DFT results

DFT-r2SCAN predicts that MnZnGa4O8 in F-43m (+2% biaxial strain in the (111) plane, other dimensions held) (remark: doubtful) has a hole eff. mass (directional harmonic avg.) of 1.968 m0.
rev-vdW-DF2 predicts that TaWS2Te2 in P3m1 (-3.6% biaxial strain in the (0001) plane) has a V/N of 20.8 Å³ per atom.
DFT-PBEsol predicts that Al3Cu4 in C2/m has a V/N of 12.8 Å³ per atom.
DFT-PBEsol gives In2Ru in Fddd a ρ_calc of 10.24 g/cm3, an average distance from each atom to its closest neighbor of 2.773 Å, an a of 5.173 Å, a unit-cell edge length b of 8.774 Å, a lattice constant c of 9.454 Å and an average nearest-neighbor distance at the 10-coordinate Ru site of 2.883 Å.
HSE03 gives ScGe2BiTe5 in R3m a calculated lowest direct bandgap of 0.657 eV.
PET-OMat-S (machine-learned potential) gives rock-salt SnTe (ε_[111] = +1.5%, uniaxial) a V/N of 33.0 Å³ per atom. When unstrained SnTe (Fm-3m) is measured, the volume is 31.55 Å³/atom (diffraction).
DFT-PBEsol predicts that Pd3Co3Fe in Imm2 (at a pressure of 8 GPa) has an electronic density of states near the Fermi level (within about 0.2 eV) of 0.814 states/eV per atom, a spin polarization near the Fermi level of -65.92 % and a largest atomic spin magnetic moment of 2.756 Bohr magnetons.
WC predicts that B1 BaO (sheared by +4.5% between the [001] and [110] axes) (remark: doubtful) has a hole eff. mass (directional harmonic avg.) of 0.998 m0.
SevenNet-0 (machine-learned potential) predicts that Nb2Pb3O8 in R-3m has a single-crystal elastic constant C11 of 79.83 GPa, a single-crystal elastic constant C12 of 45.77 GPa, a single-crystal elastic constant C13 of 56.80 GPa, a single-crystal elastic constant C33 of 165.2 GPa and a single-crystal elastic constant C44 of -7.88 GPa.
PBEsol+DMFT predicts that TiNbZn4 in F-43m (-3% biaxial strain in the (001) plane) has a maximum dynamically screened moment of a d shell in the paramagnetic state of 0.404 Bohr magnetons, a maximum short-time (τ = 0) d-shell moment of 1.835 Bohr magnetons and a quasiparticle mass renormalisation of 1.267.
PET-MAD-S 1.6 (machine-learned potential) predicts that Pt5ScSb in P4/mmm has a bulk elastic modulus of 152 GPa.
DFT-r2SCAN gives ordered Sn2.5Si1.5Pb in Imm2 a V/N of 31.2 Å³ per atom.
MS2 predicts that Al5CoIr4 in P4/mmm ((001) in-plane biaxial strain of +1.2%) has an electronic density of states near the Fermi level (within about 0.2 eV) of 0.178 states/eV per atom, a spin polarization near the Fermi level of 25.32 % and a largest atomic spin magnetic moment of 0.797 Bohr magnetons.
optB88-vdW predicts that Pt3ScGe in P4mm has a ΔEf of -0.82 eV atom⁻¹.
SOGGA gives Pb11Sn2Si in R3m a calculated E_gap of 0.00 eV.
MACE-MPA-0 (machine-learned potential) predicts that AgLiGe2 in P-6m2 has a lowest zone-centre optic mode frequency (negative when imaginary) of -40.00 cm⁻¹.
DFT-r2SCAN gives PdPt5V4 in P4/mmm an electronic density of states near the Fermi level (within about 0.2 eV) of 0.693 states/eV per atom.
DFT-r2SCAN predicts that ordered Sn0.25Si0.75 in P-4m2 (same cell size and shape as GeSi3) has an average distance from each atom to its closest neighbor of 2.356 Å and an average nearest-neighbor distance at the 4-coordinate Sn site of 2.460 Å.
PET-OMat-S (machine-learned potential) gives NbCo7 in Fm-3m a modulus of rigidity (Hill average) of 83.37 GPa, a Hill-averaged Young's modulus of 215.2 GPa, a single-crystal elastic constant C11 of 230.2 GPa, a single-crystal elastic constant C12 of 141.8 GPa, a single-crystal elastic constant C44 of 127.3 GPa and a Poisson's ratio from the Hill-averaged bulk and shear moduli of 0.291.
EAM (force field) gives WCu7 in I4/mmm a lowest zone-centre optic mode frequency (negative when imaginary) of 86.62 cm⁻¹.
DFT-r2SCAN gives Pb7Lu3 in Cmmm a lowest zone-centre optic mode frequency (negative when imaginary) of 24.19 cm⁻¹.
mBEEF predicts that VIn4 in Im-3m has an electronic density of states near the Fermi level (within about 0.2 eV) of 0.418 states/eV per atom, a spin polarization near the Fermi level of -88.23 % and a largest atomic spin magnetic moment of 1.165 Bohr magnetons.
GW (G0W0 from r2SCAN) predicts that CrCs2F5 in P4/mmm has a calculated E_gap of 6.49 eV.
DFT-r2SCAN gives rhombohedral CuLaO3 a V/N of 11.5 Å³ per atom. Experimentally, it has a volume of 11.54 Å³/atom (diffraction).